Simulation summary

## GaAs (space group Cmc21)
optPBE-vdW results
cell volume per atom: 24.1 Å3/atom
experimental value: GaAs (F-43m): volume 22.59 Å³/atom (diffraction)